DFT results

At the PBE0@PBE level, wurtzite aluminium phosphide [P6₃mc, #186] shows a computed minimum vertical band gap of 3.808 eV. In experiments on AlP (F-43m), the smallest direct gap is 3.62 eV.
At the optB88-vdW level, the (11-20) surface of SrZn2As2 [P-3m1] (6.4 Å film) shows an IP of 3.94 eV.
At the LDA level, a sheet of rhombohedral Bi₂Te₂Se [R-3m, #166] (3 layers) shows an IP of 5.24 eV.
At the rev-vdW-DF2 level, orthorhombic MnTiS₂Br₂ [Pmm2, #25] shows a cell parameter a of 3.536 Å, a cell length b of 4.859 Å, a cell length c of 7.634 Å, a density of 4.137 g/cc, an average distance from each atom to its closest neighbor of 2.473 Å and an average layer-to-layer distance of 7.634 Å.
According to PBE+D3(BJ), a sheet of tetragonal CuSe (copper monoselenide) [P4/nmm, #129] (2 layers) has an E_vac − E_F of 5.45 eV.
According to HSE03, molybdic oxide-II [P2₁/m, #11] has a computed largest E_g near the Fermi energy of 3.039 eV and a computed E_gap (HOMO-LUMO) of 3.039 eV. Experimentally, MoO3 (α) has a band gap of 3.0 eV (approximate, reported values vary from 2.7 to 3.2 eV).
According to PBEsol, substitutional Cd on the Zn site (12-fold site) in gamma-Ag₅Zn₈ (1 in 16) (remark: doubtful: the k-mesh, or the interpolation on it, may be too coarse) has an average DOS within approximately ±0.4 eV of the Fermi level of 0.196 states/eV per atom.
At the r2SCAN+SOC level, trigonal LaYPd₅Zn₅ [P3m1, #156] shows an average DOS within approximately ±0.4 eV of the Fermi level of 0.394 states/eV per atom.
According to LDA, a (11-20)-oriented surface of trigonal InAl₂BP₄ [P3m1, #156] (7.5 Å film) has a computed E_gap of 1.31 eV.
According to rSCAN, a sheet of monoclinic ordered Hf₀.₆Zr₀.₄S₂ [C2/m, #12] (2 layers) has a conduction band minimum below the vacuum level of 5.36 eV.
At the PBEsol level, substitutional Se on the N site in cubic Ga₄P₃N [P-43m, #215] (1 in 4) (remark: doubtful: it includes the strain energy of another functional's geometry) shows a substitutional energy of -1.10 eV.
According to PBEsol, MgZn2O3 [Cm] has a mean Mg–neighbor distance (4 nearest neighbors) of 1.967 Å.
According to PBE, the (010) surface of TiO2 [Pnma] (5.6 Å film) has a conduction band minimum below the vacuum level of 4.56 eV. In experiments on TiO2 (phase not stated), the electron affinity is 3.9 eV.
At the r2SCAN level, a (10-11)-oriented surface of rhombohedral GeSb₂Te₄ (GST124) [R-3m, #166] (11.3 Å film) shows a surface energy of 0.19 J/m².
At the GFN1-xTB (tight binding) level, monoclinic GeC₃Si₆ [Cm, #8] shows an average DOS within approximately ±0.4 eV of the Fermi level of 0.079 states/eV per atom.
At the rev-vdW-DF2 level, rhombohedral GeSb₂Se₂Te₂ [R3m, #160] shows a mean atomic volume of 28.5 Å3/atom.
According to PBEsol, hexagonal HfNbC₂ [P-6m2, #187] has an average DOS within approximately ±0.2 eV of the Fermi level of 0.509 states/eV per atom and a mean carrier speed at the Fermi energy of 4.351 10⁵ m/s.
At the PBE0@PBE level, a sheet of 1T-tin(IV) selenide (1 layer) shows an IP of 6.81 eV.
According to PBEsol, a (001)-oriented surface of cubic Pt (platinum) [Fm-3m, #225] (7.8 Å film) has a computed E_gap of 0.00 eV. In experiments on bulk Pt (Fm-3m), the band gap is 0 eV (a metal, no gap).
At the LDA level, a (100)-oriented surface of monoclinic Au₄O₃S₃ [C2, #5] (8.6 Å film) shows a conduction band minimum below the vacuum level of 5.88 eV.
At the PBEsol level, tetragonal NbRuAl₂ [I-4m2, #119] shows a mean atomic volume of 15.0 Å3/atom.
According to PBE, a (010)-oriented surface of monoclinic Ta₂VC₃ [C2/c, #15] (9.3 Å film) has an average DOS within approximately ±0.2 eV of the Fermi level of 0.415 states/eV per atom.
At the PBE level, a (110) film of W (tungsten) (about 11 Å thick, with Nb for the outermost W) shows an E_vac − E_F of 4.57 eV.
According to LDA, Sc substituting for Nb in NbSiC2 [P63mc] (1 in 8) has a substitutional energy of -0.67 eV.